orthorhombic dibarium silicate (Pnma), pressurized to 1.5 GPa by DFT-PBEsol => unit cell dimension a 7.430 Å, lattice parameter b 5.712 Å, lattice constant c 10.11 Å, D_calc 5.675 g cm⁻³, average nearest-neighbor distance 1.921 Å, d_min(O–first shell) 1.635 Å; vs experimental value: Ba2SiO4 (Pnma): a = 7.507, b = 5.811, c = 10.22 Å (powder XRD, on the paper's own axes); Ba2SiO4 (Pnma) at ambient pressure: density = 5.48 g/cm³ (Eu2+-activated phosphor)
ordered Zr0.75Hf0.25S2 (P-4m2) by SevenNet-l3i5 (machine-learned potential) => ΔHf -1.3 eV per atom
WAl3 (I4/mmm) by DFT-r2SCAN => density of states within about 0.2 eV of the Fermi energy 0.592 states/eV per atom, mean Fermi velocity ⟨vF⟩ 4.380 10⁵ m/s
ordered Sc0.25In0.25Al0.5N (Pm) by DFT-HSE06 => calculated band gap 3.3 eV
ordered LiTa0.5Nb0.5S3 (R3) by DFT-PBE => me* 0.55 mₑ
ZrSi2O6 (C222), -2.4% (001) biaxial strain by DFT-PBEsol => me* 0.62 mₑ
NiFe (C2/m), +1.5% (100) biaxial strain by DFT-PBE => magnetization M 1.6 μB per atom; vs experimental value: unstrained Fe0.5Ni0.5 (alloy, Fm-3m): saturation moment per atom = 1.56 μB (single crystal, 300 K, disordered, volume magnetization)
Ga3As2Sb (I-4m2) by DFT-PBEsol (remark: doubtful: the k-mesh, or the interpolation on it, may be too coarse) => shear modulus (VRH average) 35.16 GPa, VRH Young's modulus 87.97 GPa, C11 111.7 GPa, C12 25.35 GPa, C13 41.01 GPa, C33 92.28 GPa
Be12Mn (I4/mmm) by DFT-PBE => D_calc 2.538 g cm⁻³, average nearest-neighbor distance 2.143 Å, unit cell dimension a 7.192 Å, lattice constant c 4.127 Å, mean Mn-site bond distance (CN = 20) 2.619 Å; vs experimental value: density = 2.4 g/cm³ (298 K), a = 7.276, c = 4.256 Å (ThMn12 type)
WTi3O8 (Cm), -2.4% biaxial strain parallel to (001), zero out-of-plane strain by PBEsol+U => calculated band gap 0.0 eV
L10 NiPt (P4/mmm) by DFT-PBE (remark: doubtful: it includes the strain energy of another functional's geometry) => E − E(CuPt-type) -37.96 meV atom⁻¹
VMoZn6 (P4/mmm), +2.4% (100) biaxial strain by TPSS => density of states within about 0.2 eV of the Fermi energy 0.326 states/eV per atom
Ba2SnTiO6 (Amm2), -1.5% [010] uniaxial strain by rigid-ion Morse (force field) (remark: doubtful) => volume 13 Å^3/atom
ZrAl3-type Pd3Tl (I4/mmm), +1.5% biaxial strain in the (110) plane, other dimensions held by DFT-PBEsol => average nearest-neighbor distance 2.833 Å, d_min(Pd–first shell) 2.828 Å, maximum first-shell bond length around palladium 2.944 Å
MgTiGeO5 (Amm2), +4.5% (100) biaxial strain by DFT-PBE => calculated band gap 2.3 eV
HfVAlC (P3m1), P3m1 ordering, 50% unlike pairs by DFT-PBE => D_calc 7.767 g cm⁻³, average nearest-neighbor distance 2.303 Å, unit cell dimension a 3.090 Å, lattice constant c 27.75 Å
IrO2, sheet by DFT-PBEsol => average nearest-neighbor distance 2.006 Å, thickness between the outermost atoms 1.787 Å, unit cell dimension a 3.112 Å, mean Ir-site bond distance (CN = 6) 2.006 Å
Zr2PtNiSn2 (R3m), +1.5% [1-100] uniaxial strain by PET-MAD-S 1.6 (machine-learned potential) => volume 20 Å^3/atom
Ge2N2O (Cmc2_1), +1% [010] uniaxial strain by DFT-PBEsol => unit cell dimension a 9.353 Å, lattice parameter b 5.853 Å, lattice constant c 5.140 Å, D_calc 4.467 g cm⁻³, average nearest-neighbor distance 1.804 Å, d_min(N–first shell) 1.838 Å; vs experimental value: Ge2N2O (Cmc21): a = 9.312, b = 5.755, c = 5.105 Å (time-of-flight neutron diffraction, on the paper's own axes)
CdHg5S6 (C2) by DFT (LDA) (remark: doubtful: it relaxed to a cell whose proportions differ from the given one's by over 8%) => calculated smallest valence-to-conduction band gap at the same k-point 0.756 eV
Ag (C2/m), +1.2% biaxial strain in the (001) plane by EAM (force field) => E(ε) − E(0) 1.089 meV atom⁻¹, mean in-plane stress (negative in compression) 0.819 GPa
ZnAl (Fd-3m), at the lattice parameters of LiAl by rev-vdW-DF2 (remark: doubtful) => density of states within about 0.2 eV of the Fermi energy 0.345 states/eV per atom
Mo2Se3Te (P-3m1) by DFT (LDA) (remark: doubtful: it includes the strain energy of another functional's geometry) => energy relative to the P3m1 ordering with 6% unlike pairs 1.194 meV atom⁻¹
delta′-niobium(III) nitride, uniaxial [1-100] strain of +1.6%, laterally clamped by DFT-r2SCAN => density of states within about 0.2 eV of the Fermi energy 0.308 states/eV per atom, mean Fermi velocity ⟨vF⟩ 4.139 10⁵ m/s, E(ε) − E(0) 3.924 meV atom⁻¹, uniaxial stress (tension positive) 7.160 GPa
scandium orthotantalate (P-4m2) by DFT-r2SCAN (remark: doubtful) => me* 0.74 mₑ
ordered Si2.5Ge0.5P4 (Pm), +3% (010) biaxial strain by PBE+D3 => calculated band gap 0.0 eV
Ta3N5 (Cmcm), -2.4% biaxial strain in the (001) plane by DFT (LDA) => harmonic mean of the directional hole effective masses 0.504 mₑ
ordered BaZr0.5Ti0.5O3 (Amm2) by DFT-PBE => volume 14 Å^3/atom
copper by DFT-PBE => C44 77.97 GPa, Poisson's ratio νH in the Hill approximation 0.338, longitudinal wave velocity of the polycrystalline aggregate 4.832 km/s, isotropic aggregate VS 2.390 km/s, ΘD (elastic) 348.7 K; vs experimental value: C44 = 75.4 GPa (cubic, single crystal, 298 K), Poisson's ratio = 0.346, longitudinal speed of sound = 4.62 km/s (ultrasonic), transverse speed of sound = 2.27 km/s (298 K), Debye temperature = 343 K (calorimetric, low temperature)
Mo4Hf4CN7 (Amm2), pressurized to 5 GPa by PBE+rVV10L => calculated band gap 0.0 eV
LiSbHf2O6 (I-42m), at 2 GPa by HSE06@PBE => calculated band gap 2.7 eV
D023 zirconium trialuminide by DFT-r2SCAN => unit cell dimension a 3.998 Å, lattice constant c 17.21 Å, D_calc 4.156 g cm⁻³, average nearest-neighbor distance 2.828 Å; vs experimental value: a = 4.014, c = 17.32 Å (tetragonal), density = 4.1 g/cm³ (tetragonal)